DFT results

- MgS$_2$SeZn$_2$ in Imm2, orthorhombic: r2SCAN meta-GGA atomic volume 22 Å^3/atom
- In in I4/mmm, -2% uniaxial strain along [001]: PET-OMat-S (machine-learned potential) atomic volume 27 Å^3/atom; vs observed: unstrained In (I4/mmm): volume 25.49 Å³/atom (diffraction)
- barium indium lead oxide (BaIn$_2$PbO$_6$) in R$\bar{3}$, rhombohedral: GGA-PBEsol atomic volume 17 Å^3/atom
- Pt$_3$Pd$_6$Tl$_2$Cd intermetallic in C2/m, monoclinic: GGA-PBEsol atomic volume 16 Å^3/atom
- F$_2$TeTh in Pmmn, orthorhombic: Hartree-Fock atomic volume 21 Å^3/atom
- copper lead telluride (Cu$_2$PbTe$_3$) in Cm, monoclinic: GGA-PBEsol atomic volume 29 Å^3/atom
- Pt3Al in Pm-3m, -1.6% biaxial strain in the (110) plane: r2SCAN meta-GGA atomic volume 14 Å^3/atom
- barium chromium nickel arsenide (BaCrNiAs$_2$) in I$\bar{4}$m2, tetragonal, +3.6% biaxial strain in the (100) plane: GGA-PBEsol atomic volume 21 Å^3/atom
- ZrMoZn$_4$ intermetallic in F$\bar{4}$3m, cubic, -0.5% biaxial strain in the (111) plane: rMS-RPBEl atomic volume 15 Å^3/atom
- TiZn2Si in P4/mmm: HSE06 hybrid DFT atomic volume 14 Å^3/atom
- ordered GaSe$_{0.5}$S$_{0.5}$ in P2/m, monoclinic: BLYP+D3(BJ) atomic volume 23 Å^3/atom
- pyrite iron disulphide in Pa$\bar{3}$, cubic, at 5 GPa: GGA-PBEsol atomic volume 12 Å^3/atom; vs observed: FeS2 (Pa-3) at ambient pressure: volume 13.25 Å³/atom (diffraction)
- PdAuIn$_2$ intermetallic in P$\bar{3}$m1, trigonal, -3% biaxial strain in the (0001) plane: r2SCAN meta-GGA atomic volume 21 Å^3/atom
- strontium lithium hafnium selenide (Sr$_2$Li$_2$HfSe$_5$) in C2/m, monoclinic: GGA-PBEsol atomic volume 24 Å^3/atom
- CNTa$_2$V$_2$ in P3m1, trigonal: r2SCAN+SOC atomic volume 12 Å^3/atom
- Al$_2$Bi$_3$In$_3$P$_2$ in R3m, rhombohedral: r2SCAN+SOC atomic volume 31 Å^3/atom
- As$_2$CaMg$_4$P$_2$Sr in Cm, monoclinic: r2SCAN meta-GGA atomic volume 23 Å^3/atom
- GeIrRu$_3$Si$_3$ in R3, rhombohedral: GGA-PBEsol atomic volume 13 Å^3/atom
- barium calcium yttrium oxide (BaCaY$_4$O$_8$) in F$\bar{4}$3m, cubic: BEEF-vdW atomic volume 17 Å^3/atom
- platinum palladium arsenide (PtPd$_5$As) in P4/mmm, tetragonal: r2SCAN meta-GGA atomic volume 16 Å^3/atom
- rhombohedral lanthanum gallium oxide in R$\bar{3}$c, rhombohedral, -2% uniaxial strain along [0001]: GGA-PBEsol atomic volume 12 Å^3/atom; vs observed: unstrained LaGaO3 (R-3c): volume 11.91 Å³/atom (diffraction)
- LaAl3 in R-3m: r2SCAN meta-GGA atomic volume 21 Å^3/atom
- CV$_2$ in P$\bar{3}$m1, trigonal: GGA-PBEsol atomic volume 11 Å^3/atom; vs observed: CV2 (Pbcn): volume 10.99 Å³/atom (diffraction)
- rubidium hydrogen sulfide (RbHS) in P2$_1$/m, monoclinic: r2SCAN meta-GGA atomic volume 27 Å^3/atom